Simulation summary

| Crystal | Space group | Case | Functional | Remark | Result | lab value |
|---|---|---|---|---|---|---|
| Cs4Cd2SnSi | Amm2, orthorhombic | - | r2SCAN | without LO-TO splitting | ω_max(Γ) 286 1/cm | - |
| YSc2 | R-3m, rhombohedral | - | r2SCAN | doubtful | e-ph resistivity at 300 K (I ∥ ab) 100.9 uOhm cm; c-axis electron-phonon resistivity at 300 K 113.3 uOhm cm; dimensionless electron–phonon coupling λel-ph 0.737; electron mean free path (EMFP) at 300 K 1.409 nm | - |
| CsScSe2 | R-3m, rhombohedral | - | vdW-DF | - | cell volume per atom 31 Å³/atom | - |
| LuScTi4Co6 | I4/mmm, tetragonal | - | PET-OMat-S (machine-learned potential) | - | lowest zone-center optical phonon frequency (negative if imaginary) 77.87 1/cm | - |
| WCuAl | Imma | - | EAM (force field) | - | lowest zone-center optical phonon frequency (negative if imaginary) 47.64 1/cm | - |
| MgCu4P2 | P42/mnm, tetragonal | -0.8% (001) biaxial strain | r2SCAN | - | lowest zone-center optical phonon frequency (negative if imaginary) 80.76 1/cm | - |
| AgCuIn | I4mm, tetragonal | - | MS-PBEl | - | ΔHf 0.0 eV per atom | - |
| MgPt6Si | P4/mmm, tetragonal | - | MS2 | - | cell volume per atom 14 Å³/atom | - |
| bismuth selenide chloride | P63mc, hexagonal | - | PET-OMAD-S+D3(BJ) (machine-learned potential) | - | ΔHf -0.7 eV per atom | - |
| tetragonal tungstia | P4/ncc, tetragonal | -2% (001) biaxial strain | HISS | - | calculated band gap Eg 3.2 eV | unstrained WO3 (monoclinic): band gap = 2.6 eV (approximate value) |
| La2NiAg | P4/mmm, tetragonal | - | PBEsol | - | cell volume per atom 24 Å³/atom | - |
| In5P2As3 | R3m | - | r2SCAN | - | hole conductivity effective mass (directional harmonic mean) 0.078 m_0 | - |
| SrCaHf3O8 | Cm | - | PBEsol | - | G_Hill 51.28 GPa; VRH Young's modulus 134.5 GPa; maximum zone-centre vibrational frequency of the computational cell 648.4 1/cm; mixing enthalpy with respect to C2/m Ca2Hf3O8 and C2/m Sr2Hf3O8 4.007 meV per atom; Poisson's ratio from the Hill-averaged bulk and shear moduli 0.311; aggregate compressional wave velocity VP 5.167 km s⁻¹ | - |
| Cd7S2Se2Te3 | R3m, rhombohedral | - | PET-OMat-S (machine-learned potential) | - | elastic constant C44 12.25 GPa; Poisson's ratio from the Hill-averaged bulk and shear moduli 0.343; aggregate compressional wave velocity VP 3.387 km s⁻¹; vt (polycrystal) 1.657 km s⁻¹; θD from elastic constants 175.6 K | - |
| CsRbCaFI3 | Imm2, orthorhombic | - | PET-MAD-S 1.6 (machine-learned potential) | - | cell volume per atom 40 Å³/atom | - |
| NaAuBaSe2 | P2/c, monoclinic | at the lattice parameters of NaAuPbSe2 | r2SCAN | - | ε(0) 10 | - |
| chalcopyrite copper aluminium disulphide | I-42d, tetragonal | +3% (110) biaxial strain | PET-OMAD-S (machine-learned potential) | - | elastic strain energy 14.96 meV per atom; mean in-plane stress (negative in compression) 4.334 GPa | - |
| BaIn2S2Se2 | Cccm | - | PBEsol | - | ΔHf -1.1 eV per atom | - |
| Ga4As2BiP | I-4, tetragonal | +1.6% (110) biaxial strain | HSE12s | - | calculated band gap Eg 0.5 eV | - |
| CdZnSSe | P3m1, trigonal | -1.6% (0001) biaxial strain | PBEsol | - | lowest zone-center optical phonon frequency (negative if imaginary) 25.61 1/cm | - |
| SrCaBr4 | Cmmm, orthorhombic | - | TASK | doubtful | CBM effective mass 1.08 m_0 | - |
| Rb2Mg2AsBi | P4mm, tetragonal | - | r2SCAN | - | ΔHf -0.7 eV per atom | - |
| K4Na2AsBi | P-6m2 | - | SevenNet-l3i5 (machine-learned potential) | - | cell volume per atom 37 Å³/atom | - |
| BaIn2O4 | Fd-3m, cubic | - | HSE06 | - | calculated band gap Eg 3.1 eV | BaIn2O4 (monoclinic, P21/c): band gap = 2.8 eV (powder, diffuse reflectance) |